Within PBEsol+D3(BJ), Au3 Cd2(001) surface [C2/m] (4.7 Å thick layer) (remark: doubtful) is found to have a N(E) within ~0.2 eV of EF of 0.267 states/eV per atom. A (0001) film of Pt2Ga3 (about 10 Å thick, with In for the outermost Ga) was studied in DFT (PBEsol), where its N(E) within ~0.2 eV of EF equals 0.344 states/eV per atom. Within HSEsol, Bi1 Br1 O4 Sc2(101) surface [P4/mmm] (7.2 Å thick layer) is found to have a calculated band gap of 3.9 eV. In1 Sc2(11-20) surface [P63/mmc] (7.6 Å thick layer) was studied in DFT (PBE), where its surface energy σ equals 1.1 J m-2. Within DFT (r2SCAN), the (11-20) surface of TiTaC2 [R-3m] (4.6 Å film) is found to have a work function of 4.0 eV. The (010) surface of RhSi [P21/c] (4.6 Å film) was studied in DFT (PBEsol), where its N(E) within ~0.2 eV of EF equals 0.420 states/eV per atom. Within hybrid DFT (HSE06), cubic Ag2O(111) surface (11.1 Å thick layer) is found to have a calculated band gap of 1.4 eV. When bulk Ag2O (Pn-3m) is measured, the band gap is 1.2 eV. Within DFT (r2SCAN), a neutral vacant carbon site (site 2 of 2) in 4H-SiC (72-atom host supercell) (remark: doubtful) is found to have a net μ_spin per cell of 2 μ_B. Within PBE+D3(BJ), a two-dimensional crystal of Ga1 In1 Se2 [Cm] (1 monolayer) is found to have an average electron effective mass of 0.17 m₀. Cd5 Hg1 S6 [Cm] was studied in DFT (r2SCAN), where its average volume per atom equals 26 A^3/atom. An antimony-on-silicon substitution (next to 3 Ge, 5 Mo and 2 Si) in Ge1 Mo3 Si5 [Fmm2] (1 out of 15) was studied in r²SCAN+SOC (remark: doubtful: it includes the strain energy of another functional's geometry), where its substitution energy equals 2.3 eV. The (100) surface of Th2S3-type Ti2O3 [Pnma] (15.8 Å film) was studied in DFT (LDA) (remark: doubtful: it includes the strain energy of another functional's geometry), where its surface energy σ equals 2.1 J m-2. Ni1 Sn1 Ti2 [Ama2] was studied in DFT (r2SCAN), where its density of states at the Fermi level equals 0.831 states/eV per atom. Within HSE06@PBE, a two-dimensional crystal of Bi1 I1 Te1 [P3m1] (3 ML) is found to have a calculated band gap of 1.3 eV. Experiment gives bulk Bi1 I1 Te1 (trigonal polar layered, P3m1) a band gap of 0.36 eV (optical spectroscopy). La1 Se4 Y3 [Pm-3m] was studied in PET-OMAD-S (machine-learned potential), where its bulk modulus equals 82 GPa. Within DFT (PBE), Ca1 La5(010) surface [C2/m] (5.6 Å thick layer) is found to have a surface energy σ of 0.8 J m-2.